CaYIr6B4 (space group Pmmm) was studied in r²SCAN, where its K equals 252 GPa.
Within r²SCAN, Mg1 Ru2 Y2 (space group C2/c) is found to have an average atomic basin volume of yttrium from Bader analysis of 16.9 Å³, an average atomic basin volume of magnesium from Bader analysis of 7.8 Å³ and an average atomic basin volume of ruthenium from Bader analysis of 32.4 Å³.
Within r²SCAN, cubic Laves phase ScCo2 is found to have an atomic volume of 14 A^3/atom. As measured, it has a volume of 13.63 Å³/atom (diffraction).
Cr1 Ga1 Ru1 V1 (space group F-43m) was studied in r²SCAN, where its bare conduction-electron plasma energy E_p equals 3.36 eV, its lowest plasmon energy equals 19.39 eV, its solar absorptance at zero transmittance equals 48 %, its fraction of daylight transmitted by a 10-nm-thick film equals 18 % and its mean ε2 over 800–2500 nm (interband only, no Drude term) equals 18.
Ac1 Ge1 O6 Ru1 (space group P-31c) was studied in r²SCAN, where its EFG tensor eigenvalue V_zz for Ru equals 2.55 ×10²¹ V/m², its asymmetry parameter η of the Ru EFG tensor equals 0.14, its magnitude of C_Q(Ru) equals 28.4 MHz, its frequency of the uppermost Ru NQR line equals 8.49 MHz, its EFG tensor eigenvalue V_zz for O equals 5.63 ×10²¹ V/m² and its asymmetry parameter η of the O EFG tensor equals 0.91.
C2H10Cl2N2O (space group P2_1/c) was studied in HSE06, where its calculated electronic band gap equals 7.0 eV.
Mg1 Na1 Rb1 Te2 (space group I-4m2) was studied in HSE06, where its calculated minimum direct band gap equals 2.75 eV, its calculated band gap with SOC equals 2.49 eV and its calculated smallest same-k valence-to-conduction gap with SOC equals 2.54 eV.
Br1 Cl2 Np1 (space group Cc) was studied in r2SCAN+rVV10, where its d_NN(Np–Cl) equals 2.72 Å and its d_NN(Np–Br) equals 2.90 Å.